Simulation summary

According to DFT (PBEsol), BaPdNiAs₂ (space group I4̄m2) (biaxially strained by -0.5% in the (110) plane) has a DOS near EF (about ±0.2 eV) of 0.694 states/eV per atom, a ΔE vs. the undeformed cell of 0.136 meV per atom and an average of the two in-plane principal stresses (tension taken as positive) of -0.318 GPa.

At the PET-OMat-S (machine-learned potential) level, Pb₃Ge₈C (space group Pm) shows a GH of 14.81 GPa, a Hill Young's modulus EH of 40.14 GPa, a Poisson's ratio (Hill) of 0.355, a longitudinal sound velocity vl (polycrystalline) of 3.178 km s⁻¹, a polycrystalline transverse sound velocity of 1.506 km s⁻¹ and a Debye temperature from elastic constants of 170.9 K.

According to PBE+D3(BJ), CsRbSnI₆ (space group F4̄3m) has a ΔHf of -1.22 eV per atom.

At the DFT (r2SCAN) level, CaMg₂Bi₂ (space group P3̄m1) shows a volume of 30.1 Å³/atom. Measurements on it find a volume of 29.57 Å³/atom (173 K, diffraction).

At the PET-OMat-S (machine-learned potential) level, HfTi₂N₃ (space group C2/m) shows a compression modulus of 255 GPa.

At the DFT (PBEsol) level, GaAlAsBi (space group I2₁2₁2₁) (fixed GaAlAsSb cell) shows a compression modulus of 67 GPa.

At the HSE06@PBE level, Cs3Bi7Se12 (space group Cm) (+1% uniaxial strain along [100]) shows a computed band gap Eg of 1.06 eV.

According to hybrid DFT (HSE06), a 2D slab of ZrSnS₂Se₂ (remark: doubtful: so small a gap may close between the k-points) has a computed band gap Eg of 0.03 eV.

At the DFT (r2SCAN) level, PbHfH6 (space group R-3m) shows a DOS near EF (about ±0.2 eV) of 0.133 states/eV per atom.

At the SevenNet-0 (machine-learned potential) level, IrCu3Al8 (space group C2) (remark: without LO-TO splitting) shows a highest phonon wavenumber at q = 0 (without LO–TO splitting) of 310 cm-1.

According to PET-OMAD-S (machine-learned potential), CaHfTa₂O₈ (space group P2) (under uniaxial strain of -0.8% in the [001] direction) has a volume of 12.2 Å³/atom.

According to DFT (PBEsol), Ta₅Ge₃ (space group I4/mcm) ((001) in-plane biaxial strain of +3.6%, no out-of-plane cell relaxation) has a mean distance to the closest neighbouring atom of 2.689 Å, a smallest first-neighbour distance of germanium of 2.651 Å and a maximum distance from Ge to its first-shell neighbors of 2.993 Å.

According to PBE0@PBE, a 2D slab of Ge₄Te₃S (biaxial in-plane strain ε = +2.4%) has a computed lowest direct band-gap energy E_dir of 2.196 eV.

At the DFT (PBEsol) level, Sn₅SSe₄ (space group R3̄m) (biaxially strained by -1% in the (0001) plane) shows a cell length a of 4.136 Å, a c lattice constant of 51.67 Å, a calculated density of 6.125 g cm⁻³, a mean distance to the closest neighbouring atom of 2.936 Å, a smallest first-neighbour distance of tin of 2.879 Å and a maximum distance from Sn to its first-shell neighbors of 2.963 Å.

At the DFT (PBE) level, AuCu2Sn (space group F-43m) shows a calculated density of 11.07 g cm⁻³, a mean distance to the closest neighbouring atom of 2.784 Å, a cell length a of 6.429 Å and an average distance from the Sn site to its 8 nearest neighbors of 2.784 Å.

At the DFT (PBEsol) level, PtIn₂ (space group Fm3̄m) (external pressure of 3 GPa) shows a volume of 21.0 Å³/atom. As measured, PtIn2 (Fm-3m) at ambient pressure has a volume of 21.48 Å³/atom (diffraction).

According to DFT (PBEsol), V₃Ge (space group Pm3̄m) (fixed Nb₃Ge cell) has a DOS near EF (about ±0.2 eV) of 1.489 states/eV per atom.

At the DFT (LDA) level, BiTe (space group Fm3̄m) (remark: without LO-TO splitting) shows a highest phonon wavenumber at q = 0 (without LO–TO splitting) of 101 cm-1. Measurements on BiTe (P-3m1) find a highest zone-centre phonon of 128 cm⁻¹ (film, Raman at room temperature).

At the rVV10 level, WMoBi₂Cl₂ (space group P6̄m2) shows a DOS near EF (about ±0.2 eV) of 0.942 states/eV per atom, a spin polarization P close to the Fermi level of 20.81 % and a maximum atom-resolved spin moment of 0.685 μ_B.

According to DFT (LDA), Li2CuBi (space group Fm-3m) has a calculated density of 7.587 g cm⁻³, a mean distance to the closest neighbouring atom of 2.731 Å, a cell length a of 6.306 Å and an average distance from the Cu site to its 8 nearest neighbors of 2.731 Å.

At the MS2 level, HfZr₃C₃N (space group R3m) ((0001) in-plane biaxial strain of +2.4%, no out-of-plane cell relaxation) shows a computed band gap Eg of 0.00 eV.

According to hybrid DFT (HSE06), InAlZnO₄ (space group R3m) has a computed lowest direct band-gap energy E_dir of 3.461 eV.

At the DFT (PBEsol) level, Na₄Au₂SbAs (space group Amm2) (biaxially strained by -0.75% in the (100) plane) (remark: doubtful: the gap is so narrow that the bands may be inverted) shows an average electron effective mass of 0.12 m_0.

At the SevenNet-l3i5 (machine-learned potential) level, MoRe₃S₄Te₄ (space group R3m) (biaxially strained by +3% in the (0001) plane) shows a volume of 23.0 Å³/atom.

According to DFT (LDA), a 2D slab of InTe (biaxial in-plane strain ε = +1%) has a ΔE vs. the undeformed cell of 1.514 meV per atom and a mean in-plane 2D stress (positive = tensile) of 0.607 N/m.

At the DFT (PBEsol) level, MnFe2NiB2 (space group Fmm2) shows a volume of 8.7 Å³/atom.

At the vdW-DF-cx level, BaPbSn₂O₆ (space group P4/mmm) (+1.6% uniaxial deformation along [110], cell otherwise fixed) shows a computed band gap Eg of 0.90 eV.

According to PET-MAD-S 1.6 (machine-learned potential), YSc₂In₃N₆ (space group P3m1) (biaxially strained by +2% in the (0001) plane) has a ΔE vs. the undeformed cell of 12.40 meV per atom and an average of the two in-plane principal stresses (tension taken as positive) of 7.693 GPa.

According to AM05, HfTa₅N₆ (space group P6̄m2) (remark: doubtful: it includes the strain energy of another functional's geometry) has a ΔHf of -1.50 eV per atom.

At the DFT (r2SCAN) level, SnGeO₄ (space group P2/c) (biaxially strained by -3.6% in the (100) plane) shows a total (electronic + ionic) dielectric constant of 13.0.

At the DFT (PBEsol) level, Ba2HfRuO6 (space group P4/mmm) (+0.8% biaxial strain in the (001) plane) (remark: not the ground state; doubtful) shows a volume of 13.7 Å³/atom.

According to DFT (PBE), Y4SbO4Cl (space group C2/m) has an average distance from the Sb site to its 4 nearest neighbors of 3.235 Å.